Simulation summary

Within r2SCAN, Cr6CN3 [P1] is found to have a largest spin moment within a sphere of 2.30 μB.

Tl3In3USe8 [R-3m] was studied in r2SCAN+rVV10, where its largest spin moment within a sphere equals 1.99 μB.

Mn3Pt [Pmmn] was studied in r2SCAN, where its largest spin moment within a sphere equals 3.91 μB. When Mn3Pt (Pm-3m) is measured, the ordered moment is 3 μB (for Mn, 77 K, neutron powder diffraction).

Within r2SCAN, Co1 N1 [F-43m] is found to have a largest spin moment within a sphere of 1.12 μB.

O6 Pt1 Ru2 [P-3m1] was studied in r2SCAN, where its largest spin moment within a sphere equals 0.49 μB.

Within r2SCAN, Al1 Ni1 Pd1 Rh1 [F-43m] is found to have a largest spin moment within a sphere of 0.88 μB.

Within r2SCAN, Au1 Cr4 Ga1 S8 [F-43m] is found to have a largest spin moment within a sphere of 2.73 μB and a best other order less best altermagnet of -47 meV per magnetic atom.

Ag2 Al1 Cr2 S6 [C2/m] was studied in r2SCAN, where its largest spin moment within a sphere equals 2.48 μB.